DFT results

[PET-OMat-S (machine-learned potential)] TiPtSi (space group Pnma): volume per atom = 15.0 A^3/atom
[PBEsol] monoclinic Ga5AlN3As3 (space group Pm): volume per atom = 16.2 A^3/atom
[SevenNet-0 (machine-learned potential)] cubic Ag3W intermetallic (space group Fm-3m): volume per atom = 17.3 A^3/atom
[PET-MAD-S 1.6 (machine-learned potential)] MoGe2 (space group Pnma): volume per atom = 15.6 A^3/atom [measured: volume = 15.65 Å³/atom (diffraction)]
[LDA] orthorhombic ordered Zr0.5Ti0.5Si2 (space group Amm2): volume per atom = 14.9 A^3/atom
[SevenNet-l3i5 (machine-learned potential)] orthorhombic SnPbZrTiO6 (space group Pmm2): volume per atom = 14.5 A^3/atom
[PBE] Pt2Mo-type MoNi2: volume per atom = 12.4 A^3/atom
[PBE] orthorhombic titanium palladium silicide TiPdSi2 (space group Pmc2_1): volume per atom = 15.0 A^3/atom
[PBE] trigonal barium strontium tin oxide BaSr2Sn3O9 (space group P-3m1): volume per atom = 14.1 A^3/atom
[SevenNet-0 (machine-learned potential)] Sr2Ba2IrRhO8 (space group Amm2): volume per atom = 15.1 A^3/atom
[LDA] cubic Ca4SiBr4 (space group P-43m): volume per atom = 33.0 A^3/atom
[LDA] trigonal titanium disulfide (space group P-3m1): volume per atom = 17.3 A^3/atom [measured: volume = 18.96 Å³/atom (diffraction)]
[SevenNet-0+D3(BJ) (machine-learned potential)] WMoSe4 (space group Pmma): volume per atom = 20.1 A^3/atom
[SevenNet-l3i5 (machine-learned potential)] orthorhombic titanium niobium oxide TiNbO4 (space group Cmmm): volume per atom = 11.5 A^3/atom
[SevenNet-l3i5 (machine-learned potential)] cubic sodium silver oxide NaAgO (space group F-43m): volume per atom = 15.5 A^3/atom [measured: NaAgO (I-4m2): volume = 17.37 Å³/atom (diffraction)]
[PBE] monoclinic Mg3Cd3Se4S2 (space group Cm): volume per atom = 27.0 A^3/atom